Q: What does DFT (PBE) give for CsFeMnS3 in #20?
A: The largest atomic moment is 2.78 μB and the magnetisation is 0.00 T.

Task: estimate the DFT (r2SCAN) result for La2LiO6Os in #148.
Answer: largest atomic moment 1.32 μB, magnetisation 0.00 T and lead of parallel spins over the best other order -32 meV per magnetic atom
Measurements on La2LiO6Os (P21/c) find an ordered moment of 1.81 μB (powder, for Os, 3.5 K, neutron diffraction).

Task: estimate the r²SCAN+U+rVV10 result for CrNaO4P in #15.
Answer: largest atomic moment 3.09 μB, magnetisation 0.00 T and lead of parallel spins over the best other order -7.1 meV per magnetic atom

Q: What does r²SCAN+U give for Cr2Mn6O9 in #148?
A: The largest atomic moment is 4.14 μB, the magnetisation is 0.00 T and the lead of parallel spins over the best other order is -47 meV per magnetic atom.

Task: estimate the r²SCAN+U result for Br5Cs2FV2 in #38.
Answer: largest atomic moment 2.17 μB, magnetisation 0.00 T and lead of parallel spins over the best other order -71 meV per magnetic atom

Q: What does r²SCAN+rVV10 give for sodium superoxide in #71 (remark: the magnetic order is undecided)?
A: The largest atomic moment is 0.33 μB, the magnetisation is 0.31 T, the size of the spin polarisation at Fermi level is 100 % and the lead of parallel spins over the best other order is 0.2 meV per magnetic atom.

Q: What does r²SCAN+U give for CrFO4Se in #85?
A: The largest atomic moment is 2.41 μB, the magnetisation is 0.00 T and the lead of parallel spins over the best other order is -16 meV per magnetic atom.

Task: estimate the DFT (r2SCAN) result for Co5Sc in #191.
Answer: largest atomic moment 1.88 μB, magnetisation 1.18 T, size of the spin polarisation at Fermi level 71 % and lead of parallel spins over the best other order 101 meV per magnetic atom